Compound & Symmetry & Case & experiment & Theory & Remark & Electron affinity [eV] \\
\hline
Ga3Al2As4Sb & Imm2 & (010) surface, 8.3 Å film & - & DFT-PBEsol & - & 3.95 \\
(100)-oriented ordered Si₁.₅Ge₀.₅C surface & Imm2 & 8.1-Å-thick slab & - & DFT-PBE & - & 4.89 \\
(0001)-oriented beta-silicon nitride surface & P6₃/m & 7.3-Å-thick slab & Si3N4 (amorphous): electron affinity 2 eV & DFT-PBE & - & 3.88 \\
CaFCl & - & two-dimensional structure & - & PBE+D3 & doubtful & 2.87 \\
(110)-oriented chalcopyrite zinc tin arsenide surface & I4̄2d & 8.3-Å-thick slab & - & optB88-vdW & - & 4.37 \\
ordered W₀.₅Mo₀.₅O₂ & - & two-dimensional structure & - & AM05 & - & 5.23 \\
InBP2 & R3m & (11-20) surface, 7.3 Å film & - & DFT-PBEsol & - & 4.48 \\
4H-SnSe2 & P63mc & sheet, 2 layers & SnSe2 (P-3m1): electron affinity 5.18 eV (n-type) & PBE+D3(BJ) & - & 5.26 \\
TiHf₂S₆ & C2/m & two-dimensional structure, layer count 2 & - & DFT-r2SCAN & - & 5.66 \\
Sb₂SeTe₂ & R3m & two-dimensional structure, layer count 2 & - & HSE06@PBE & doubtful & 3.90 \\
indium monoselenide & R3m & two-dimensional structure, layer number N = 1 & InSe (layered, R3m): electron affinity 4.45 eV (few layers) & PBE+D3(BJ) & - & 4.33 \\
(112̄0)-oriented ordered HgSe₀.₅Te₀.₅ surface & P3m1 & 4.4-Å-thick slab & - & RPBE+D3(BJ) & - & 3.15 \\